First-principles data

Crystal; Symmetry; System; Theory; Result; lab value
Cs6TeSO8F2; F-43m; -3% biaxial strain in the (111) plane; HSE06; "unit-cell edge length a 12.07 Å; crystallographic density Dx 4.253 g/cm3; avg. NN distance rNN 2.230 Å; shortest S nearest-neighbour distance 1.476 Å; first-shell S bond distance (max.) 1.476 Å; lattice strain perpendicular to the (111) planes 2.373 %"; -
LiSmPd2P2; P-3m1; -1.2% uniaxial strain along [1-100]; PBEsol; "unit-cell edge length a 4.069 Å; lattice constant c 6.613 Å; crystallographic density Dx 7.503 g/cm3; avg. NN distance rNN 2.517 Å; shortest Pd nearest-neighbour distance 2.392 Å; first-shell Pd bond distance (max.) 2.584 Å"; -
C₁₀H₁₀AuN₂S₈; P1̄; -; r2SCAN+D3(BJ); "unit-cell edge length a 7.534 Å; b-axis lattice constant 7.899 Å; lattice constant c 15.04 Å; crystallographic density Dx 2.491 g/cm3; avg. NN distance rNN 1.358 Å"; a = 7.506, b = 7.918, c = 15.184 Å (single crystal, 150 K, single-crystal X-ray diffraction, on the paper's own axes)
oP10-FeB₄; -; +3% (001) biaxial strain; r2SCAN; "unit-cell edge length a 4.650 Å; b-axis lattice constant 5.411 Å; lattice constant c 2.947 Å; crystallographic density Dx 4.438 g/cm3; avg. NN distance rNN 1.794 Å; shortest B nearest-neighbour distance 1.734 Å"; FeB4 (orthorhombic Pnnm): a = 4.579, b = 5.298, c = 2.999 Å (single crystal X-ray diffraction, on the paper's own axes)